Computed values

## BaAg2SiSe4 (I-42m), +1% biaxial strain in the (001) plane
HSE06 results
calculated energy gap: 1.15 eV
expt.: unstrained BaAg2SiSe4 (tetragonal, I-42m): band gap 1.83 eV

## LuScTi4Co6 (I4/mmm), at 5 GPa
rVV10 results
magnetization M: 0.32 μB per atom

## triclinic ordered SrAl3.5Ga0.5S7 (P1, #1)
HSE06 results
mass per unit volume: 2.494 g/cc
mean NN distance: 2.292 Å
a-axis lattice constant: 6.819 Å
b lattice parameter: 9.872 Å
unit cell dimension c: 9.881 Å
avg. distance from Ga to its 4 NNs: 2.288 Å

## cubic TiPd7 (Fm-3m, #225)
PBEsol results
electron-phonon resistivity at 300 K: 18.2 uOhm cm

## tetragonal TiRuZnSn (I-4m2, #119)
OFR2 results
ΔHf: -0.24 eV/atom

## tetragonal ordered InP0.75Sb0.25 (I-42m, #121)
M06-SX results
calculated energy gap: 0.94 eV

## monoclinic CuCl3 (C2/m, #12), uniaxial strain ε = -2.4% along [001]
rVV10 results
V/N: 21.6 Å³ per atom

## tetragonal Na2TeO4 (I4/mmm, #139)
HSE06 results
V/N: 12.9 Å³ per atom
expt.: Na2TeO4 (Pbcn): volume 13.22 Å³/atom (diffraction)

## tetragonal Ti4Nb3MoN4 (I4mm, #107)
HSEsol results
calculated energy gap: 0.00 eV

## monoclinic Nb6C2ON3 (Cm, #8), biaxially strained by +1.2% in the (001) plane
SevenNet-l3i5 (machine-learned potential) results
lowest zone-center optical phonon frequency (negative if imaginary): 125.3 cm^-1

## monoclinic CaClI (C2/m, #12), at 1.5 GPa
HSE06+D3 results
V/N: 32.5 Å³ per atom

## Rb2NaAgTiSe4 (C222)
r²SCAN+D3(BJ)-ATM results
directionally averaged hole effective mass (harmonic mean): 0.912 mₑ
ω_max(Γ) of the simulation cell: 333.8 cm^-1

## rhombohedral Pb3CdSnTe5 (R3m, #160)
SG4 results
V/N: 31.3 Å³ per atom

## 2H-NbSe2, biaxially strained by +4.5% in the (0001) plane
GFN1-xTB (tight binding) results
lowest zone-center optical phonon frequency (negative if imaginary): -48.00 cm^-1

## TaPd2Ni (P4/mmm), -3.6% biaxial strain in the (001) plane, other dimensions held
PET-OMat-S (machine-learned potential) results
strain-induced change in total energy: 57.66 meV atom⁻¹
mean in-plane stress (negative in compression): -19.27 GPa

## Ba2Cd6BiSb (Amm2)
PBEsol results
average DOS within approximately ±0.2 eV of the Fermi level: 0.227 states/eV per atom
G_VRH: 18.25 GPa
E_Hill: 47.82 GPa
Poisson's ratio νH in the Hill approximation: 0.310
isotropic aggregate VP: 2.984 km/s
transverse elastic wave velocity in the polycrystal: 1.566 km/s

## hexagonal YGe2 (P6/mmm, #191)
PBEsol results
lowest zone-center optical phonon frequency (negative if imaginary): 48.94 cm^-1

## hcp Au (P63/mmc), -0.5% uniaxial strain along [11-20]
HSE06 results
remark: doubtful: the k-mesh, or the interpolation on it, may be too coarse
lowest zone-center optical phonon frequency (negative if imaginary): 46.01 cm^-1

## tetragonal SnPb5SiC (I-4, #82)
vdW-DF-cx results
V/N: 31.8 Å³ per atom

## triclinic RbSnInBr5Cl (P1, #1)
PBEsol results
remark: doubtful: the cell and its end members may not have kept one structure
ΔE_mix vs. P312 RbSnInCl6 and P312 RbSnInBr6: -0.316 meV atom⁻¹

## orthorhombic ordered Ga0.5Al0.5P0.5Sb0.5 (Pmm2, #25)
PBEsol results
transverse elastic wave velocity in the polycrystal: 2.955 km/s
Debye temperature ΘD from the average sound velocity: 337.8 K

## orthorhombic HgSn3Te3Se (Amm2, #38)
PBEsol results
V/N: 29.5 Å³ per atom

## RbGe (P-62m)
r2SCAN results
remark: doubtful
total (electronic + ionic) dielectric constant: 8.2

## TiCoNiAl (Pmmm)
PBEsol results
ΔHf: -0.54 eV/atom